Computed values

compound	space group	system	observed	functional	remark	result
cubic SnS2 (tin disulfide)	No. 227	ε_[110] = +2%, uniaxial	unstrained SnS2 (2H, P-3m1): band gap = 2.2 eV (indirect)	HSEsol	-	calculated band gap 1.87 eV
cubic ordered K0.5Na0.5ZnF3	No. 225	6 GPa	-	GGA-PBE	-	unit-cell edge length a 7.990 angstrom; mass density 3.996 g/cm3; ⟨d_NN⟩ 2.163 angstrom; shortest bond length from K to its first coordination sphere 2.825 angstrom; longest K bond length in the first coordination shell 2.825 angstrom; ΔV/V_0 -6.707 %
tetragonal Ba2SnTiO6	No. 123	(110) plane strained biaxially by +1%, remaining dimensions unchanged	-	rigid-ion Morse (force field)	-	strain energy 3.128 meV per atom; avg. in-plane stress (+ = tension) 3.640 GPa
GaAlN2	P3m1	+2.4% biaxial strain in the (0001) plane, other dimensions held	-	GGA-PBEsol	without LO-TO splitting	top zone-centre optical mode 733 cm^-1
MoReS4	-	nanosheet	-	r²SCAN	-	unit-cell edge length a 5.480 angstrom; b lattice parameter 6.408 angstrom; ⟨d_NN⟩ 2.380 angstrom; vertical height h between the lowest and highest atoms 3.220 angstrom; shortest bond length from Mo to its first coordination sphere 2.406 angstrom; longest Mo bond length in the first coordination shell 2.448 angstrom
tetragonal NiAg3	No. 123	-	-	LDA	-	avg. Fermi velocity v_F 5.637 10⁵ m/s
FeSi-type ruthenium monosilicide	-	-	band gap = 0.31 eV (activated resistivity)	HSE	-	calculated minimum direct energy gap 0.955 eV
rhombohedral Na2ZrMoO6	No. 146	-	-	GGA-PBEsol	doubtful	conduction-band effective mass 0.81 m0
monoclinic ordered Sn0.125Ge0.875S0.25Se0.75	No. 6	-	-	GGA-PBEsol	-	calculated band gap 0.56 eV
trigonal Mg2CdZn3Se6	No. 156	ε_biax = -1% in the (11-20) plane	-	GGA-PBEsol	-	unit-cell edge length a 4.074 angstrom; lattice parameter c 20.05 angstrom; mass density 4.740 g/cm3; ⟨d_NN⟩ 2.474 angstrom; shortest bond length from Zn to its first coordination sphere 2.428 angstrom; longest Zn bond length in the first coordination shell 2.481 angstrom
rhombohedral ordered Sc0.5Al0.5N	No. 166	-	-	GGA-PBE	-	heat of formation -1.49 eV atom⁻¹
rock-salt ZrN	Fm-3m	-	density = 7.349 g/cm³ (NaCl type, X-ray density), a = 4.575 Å	GGA-PBE	-	mass density 7.197 g/cm3; unit-cell edge length a 4.596 angstrom
In5P4As	Imm2	-	-	GGA-PBE	-	B_0 57 GPa
monoclinic ordered K0.5Li3.5FeO3	No. 12	-	-	PBE+U	-	largest local magnetic moment (spin contribution) 3.650 μB
Li2ScTa	Pmm2	+1.5% uniaxial strain along [100]	-	GGA-PBEsol	-	avg. Fermi velocity v_F 3.236 10⁵ m/s; strain energy 0.818 meV per atom; uniaxial tensile stress (negative in compression) 1.129 GPa
orthorhombic ordered Sn0.5Ge0.5Se0.5Te0.5	No. 38	ε_biax = -2.25% in the (001) plane	-	SevenNet-l3i5 (machine-learned potential)	-	volume 27.5 A^3/atom
hexagonal HfMoN2	No. 187	ε_biax = +1.6% in the (10-10) plane	-	GGA-PBEsol	-	volume 10.9 A^3/atom
rhombohedral Ni3Fe	No. 166	-	Ni3Fe (Cu3Au type, Pm-3m): saturation moment per atom = 1.2 μB (ordered, approximate)	GGA-PBE	-	net spin moment 1.10 μB/atom
monoclinic ordered HgS0.25Se0.75	No. 6	-	-	PET-MAD-S 1.6+D3(BJ) (machine-learned potential)	-	volume 28.4 A^3/atom
IrCuAl	Fmmm	-	-	GGA-PBE	-	average DOS within approximately ±0.2 eV of the Fermi level 0.422 states/eV per atom
cubic Li2InSn	No. 225	8 GPa	-	GGA-PBEsol	doubtful	avg. Fermi velocity v_F 11.91 10⁵ m/s
Si2N2O	Cmc21	+1.2% biaxial strain in the (010) plane	-	HSE06@PBE	-	calculated minimum direct energy gap 6.287 eV
α-germanium monosulfide	-	+2% strain along [001], no Poisson relaxation	unstrained GeS (orthorhombic layered, Pnma): hole mass = 1.59 m_e (along b, 77 K, ARPES)	LDA	-	direction-averaged hole mass m_h (harmonic mean) 0.364 m0
tetragonal ScHf2TaO8	No. 82	ε_biax = +3% in the (001) plane	-	GGA-PBEsol	-	lowest zone-centre optic mode frequency (negative when imaginary) 56.92 cm^-1; mean clamped-ion dielectric constant 5.345; zero-frequency electronic refractive index (directional average) 2.312; birefringence (n_e − n_o) -0.135